Computed values

Task: estimate the rev-vdW-DF2 result for hauerite (MnS2) (space group Pa-3).
Answer: cell volume per atom 13.9 Å3/atom
In the lab, MnS2 (Pa-3) shows a volume of 18.76 Å³/atom (diffraction).

Q: What does HSE06+D3 give for KTaO3 (space group Pm-3m) (remark: of the electrons alone, at long wavelengths)?
A: The index of refraction is 2.12 and the optical birefringence is 0.000.
As measured, it has a refractive index of 2.14 (single crystal, long-wavelength electronic limit n_inf, extrapolated).